MnCoS2 (space group R-3m), +1% uniaxial strain along [0001] / PBEsol / magnetic moment 1.10 μB per atom
Li2TaSbO6 (space group R3) / vdW-DF (remark: doubtful: it includes the strain energy of another functional's geometry) / heat of formation -2.23 eV per atom
ordered Hf0.25Ti0.75O2 (space group C222, orthorhombic), -1.5% biaxial strain in the (100) plane / PBEsol / largest O–ligand distance in the first coordination shell 2.088 angstrom / strain component in the direction normal to (100) 1.720 %
Zr2BiKO6 (space group Pmm2, orthorhombic), +3.6% uniaxial strain along [010] / PBE / unit-cell edge length a 4.108 angstrom / unit-cell parameter b 8.718 angstrom / lattice constant c 4.198 angstrom / calculated density 5.815 g cm⁻³ / mean nearest-neighbour distance 2.173 angstrom / d_min(Zr–first shell) 1.993 angstrom
V2CoC2 (space group Pnnm, orthorhombic) / PBE / volume 8.9 Å3/atom
ilmenite TiCdO3 / PBE / volume 12.3 Å3/atom; vs observed: volume = 11.85 Å³/atom (diffraction)
TiO2 (space group P3_221, trigonal) / PBE / relative total energy (P3121 phase taken as zero) 0.02 meV atom⁻¹
Mn2RuPt (space group P4/mmm), at 2 GPa / vdW-DF-cx / electronic DOS in a window of about ±0.2 eV centered on the Fermi energy 0.786 states/eV per atom / spin polarization near the Fermi level 40.22 % / highest spin magnetic moment among all atomic sites 3.321 μ_B